Simulation summary

Task: estimate the PBEsol result for potassium copper silver carbide (K3CuAg2C6) in No. 12 (remark: doubtful: it relaxed to a cell whose proportions differ from the given one's by over 8%).
Answer: mean electronic relative permittivity 3.673 and long-wavelength refractive index (mean over directions) 1.917

Q: What does PBEsol give for YSF in P-6m2?
A: The formation energy is -3.04 eV/atom.

Q: What does HSE06 give for Ge3C in No. 156 (-0.8% biaxial strain in the (10-10) plane)?
A: The theoretical band gap is 0.00 eV.

Q: What does HSE06 give for cesium sodium sulfide (CsNaS2) in No. 44?
A: The theoretical smallest direct gap is 2.742 eV.

Task: estimate the MS0 result for NaAgF4 in I4/mcm.
Answer: volume 13.3 Å³/atom
Measurements on it find a volume of 13.50 Å³/atom (diffraction).

Task: estimate the AM05 result for the Ni-Cu-Ag compound NiCuAg3 in No. 8 (at 16 GPa).
Answer: density of states within about 0.2 eV of the Fermi level 0.388 states/eV per atom

Task: estimate the N12-SX result for the Ca-Pt-Ag compound CaPt4Ag in No. 216.
Answer: theoretical band gap 0.00 eV

Task: estimate the r²SCAN result for RbNa2TeH in No. 123.
Answer: theoretical band gap 2.33 eV